First-principles data

Sr4PbO5 (I4), neutral O vacancy (5-fold site), 40-atom cell | r2SCAN meta-GGA | theoretical largest energy gap near the Fermi level 1.666 eV | theoretical occupied-unoccupied gap 1.666 eV
Nb2Ir9Rh (P4/mmm) | r2SCAN meta-GGA | density of electronic states g(E) within roughly 0.4 eV on either side of the Fermi level 0.739 states/eV per atom
Pt₅PdCu₆(001) surface (#10), 6.5 Å thick film | HSE06 hybrid DFT | density of electronic states g(E) within roughly 0.2 eV on either side of the Fermi level 0.373 states/eV per atom
Al₂O₃(100) surface (#36), 19.4 Å thick film | GGA-PBEsol | E_surf 1.7 J m-2; vs expt.: Al2O3 (phase not stated): mean surface energy = 0.905 J/m² (face)
Pb3Bi2S6 (P-1), neutral S vacancy (site 1 of 7), 44-atom cell, from the pure elements | r2SCAN meta-GGA | defect formation energy 2.4 eV
PdPtGe(101̄0) surface (#186), 3.5 Å thick film | r2SCAN meta-GGA | theoretical band gap E_g 0.0 eV
Ba3Ti3PO8 (Cm), close pair | vdW-DF3-opt2 (remark: doubtful: it includes the strain energy of another functional's geometry) | E_int of the pair (< 0 for attraction) -3.347 eV
Ca₂Mg₃Ag(101̄0) surface (#194), 10.5 Å thick film | GGA-PBEsol | E_surf 0.7 J m-2
DyVO4 (I41/amd), (110) surface, 5.0 Å film | HSEsol | valence band maximum below the vacuum level 8.6 eV
Ga2PAs (R-3m), (0001) surface, 13.0 Å film | MS-B86bl | electron work function 4.0 eV
AsPTe3 (C2/m) | rVV10 | bulk modulus B 38 GPa
AgSnSb (#216), Hᵢ×, 24-atom supercell, elemental reference states | TM | defect formation energy 0.9 eV
ordered Cd₀.₅Zn₀.₅S₀.₅Se₀.₅ (#6), Znᵢ×, 32-atom simulation cell | HSE06 hybrid DFT (remark: doubtful) | theoretical largest energy gap near the Fermi level 0.575 eV; vs expt.: Cd0.5Zn0.5S0.5Se0.5 (wurtzite, P63mc): band gap = 2.45 eV (film, 300 K, optical transmission)
Zr6AlO (R-3), (11-20) surface, 4.2 Å film | r2SCAN meta-GGA | density of electronic states g(E) within roughly 0.2 eV on either side of the Fermi level 1.128 states/eV per atom
In₃PAs₂(100) surface (#44), 4.3 Å thick film | HSE06 hybrid DFT | EA 3.3 eV
ordered PbSe₀.₅Te₀.₅(010) surface (#31), 12.6 Å thick film | SevenNet-l3i5 (machine-learned potential) | E_surf 0.1 J m-2
TaTi₁₅N₈ (#44) | GGA-PBEsol | density of electronic states g(E) within roughly 0.4 eV on either side of the Fermi level 0.490 states/eV per atom
LaScAgGa(110) surface (#216), 12.6 Å thick film | HSE06 hybrid DFT | density of electronic states g(E) within roughly 0.2 eV on either side of the Fermi level 0.569 states/eV per atom
Zr₃SSe₅ (#157), sheet, 2-layer | HSE06+D3 | EA 5.1 eV
ZrTi2Sn2S10, As substituting for S (next to 3 Ti) in a sheet, 1 in 30 | GGA-PBEsol (remark: doubtful: this method may have relaxed the cell to another structure than the given one) | electron work function 5.8 eV
MgCd₃Hg₂Te₆ (#1), Zn_Hg (site 1 of 2), substituted fraction x = 1/4 | r2SCAN meta-GGA | lattice constant a 4.607 Å | lattice constant b 7.971 Å | unit cell dimension c 12.17 Å | average distance from the dopant site to its 4 nearest neighbors 2.686 Å | relative change in mean atomic volume -1.759 %
RuRhCo(100) surface (#107), 9.2 Å thick film | GGA-PBEsol | E_surf 3.0 J m-2
Ag2SnSTe2 (Cmc21), (100) surface, 19.9 Å film | TASK | theoretical band gap E_g 0.8 eV
SrCa₂Zn₂(100) surface (#139), 4.9 Å thick film | HSE06 hybrid DFT (remark: doubtful: it includes the strain energy of another functional's geometry) | E_surf 0.4 J m-2
HfCoSi (P4/nmm) | HISS | theoretical band gap E_g 0.0 eV
NbVO₅ (#62), In_V, substituted fraction x = 1/4 | DFT-LDA (remark: doubtful: it includes the strain energy of another functional's geometry) | substitutional energy 8.4 eV
Ru₂RhCoAl₄ (#160), Cu_Ru (8-fold site), substituted fraction x = 1/8 | AM05 (remark: doubtful) | total magnetization of the cell 0.169 Bohr magnetons
Bi₄Sb₂S₂Te₇ (#1) | r²SCAN+D3(BJ) | CBM effective mass 0.15 mₑ
211 MAX phase Ti₂AlC | optB88-vdW | density of electronic states g(E) within roughly 0.4 eV on either side of the Fermi level 0.409 states/eV per atom
K₂HgCl₄ (#12) | SCAN+rVV10 (remark: doubtful: it includes the strain energy of another functional's geometry) | ΔH_f -1.6 eV per atom
Cs2CaCd2O4 (C2/m), neutral Cd interstitial, 27-atom cell | DD-RSH-CAM | theoretical largest energy gap near the Fermi level 3.079 eV | theoretical occupied-unoccupied gap 3.079 eV
Ca₂Hf₃O₈ (#12) | DFT-LDA | theoretical direct band gap 4.260 eV